DFT results

## Tl3LaY2S6 [C2/m]
r2SCAN+rVV10 results
volume: 26.8 Å³ per atom

## Mg6IrPt5 [Cmmm]
DFT (r2SCAN) results
volume: 15.3 Å³ per atom

## Ba7H12F2 [P-6]
DFT (r2SCAN) results
volume: 18.2 Å³ per atom

## Ra2CoF6 [I4/mmm]
r2SCAN+U results
volume: 16.0 Å³ per atom

## VRu6Si5 [Cmmm]
DFT (r2SCAN) results
volume: 12.5 Å³ per atom

## La4C5Cl2 [C2/m]
DFT (r2SCAN) results
volume: 20.8 Å³ per atom

## BaPt5Si3 [Cmcm]
DFT (r2SCAN) results
volume: 17.8 Å³ per atom

## NaGa(SeO3)2 [Pnma]
DFT (r2SCAN) results
volume: 13.0 Å³ per atom
expt.: volume 12.87 Å³/atom (173 K, diffraction)

## Sr2Ag6Al3 [R-3c]
DFT (r2SCAN) results
volume: 21.2 Å³ per atom

## Mg3PN [Pnma]
DFT (r2SCAN) results
volume: 14.4 Å³ per atom

## Sc3Pd2Ag [P4/mmm]
DFT (r2SCAN) results
volume: 18.5 Å³ per atom

## AlAs3S5Cl4 [P21/m]
r2SCAN+rVV10 results
volume: 26.2 Å³ per atom

## SrPt2ZnGa2 [P-3m1]
DFT (r2SCAN) results
volume: 19.5 Å³ per atom

## RbAgPuCl5 [C2/c]
r2SCAN+U results
volume: 32.9 Å³ per atom

## Na3Li3MgBr8 [R-3m]
r2SCAN+rVV10 results
volume: 24.0 Å³ per atom

## HoCoSi2 [Cmcm]
DFT (r2SCAN) results
volume: 15.8 Å³ per atom
expt.: volume 15.36 Å³/atom (diffraction)